Simulation summary

At the DFT-r2SCAN level, BaMgAu₂Zn in C2 shows an atomic volume of 24 Å³/atom.
At the rVV10 level, Sb₄TeSe₃Cl₄ in P3m1 ((0001) in-plane biaxial strain of -1.6%) shows an atomic volume of 29 Å³/atom.
According to DFT-PBEsol, SrBi₂O₆ in P3̄1m (uniaxially strained by +1% along [112̄0]) has an atomic volume of 16 Å³/atom. In the lab, unstrained SrBi2O6 (P-31m) shows a volume of 15.77 Å³/atom (diffraction).
According to DFT-r2SCAN, Ba₂SeH₂ in I4/mmm (uniaxially strained by -0.8% along [100]) has an atomic volume of 24 Å³/atom.
At the DFT-r2SCAN level, VW in R3̄m shows an atomic volume of 15 Å³/atom.
At the r²SCAN+rVV10 level, TaPd₈ in I4/mmm shows an atomic volume of 15 Å³/atom.
According to DFT-HSE06, VCoGe₂ in P4/nmm ((001) in-plane biaxial strain of -1%) has an atomic volume of 13 Å³/atom.
At the DFT (LDA) level, Sr₂FeAsO₆ in I4/m (non-spin-polarized) shows an atomic volume of 11 Å³/atom.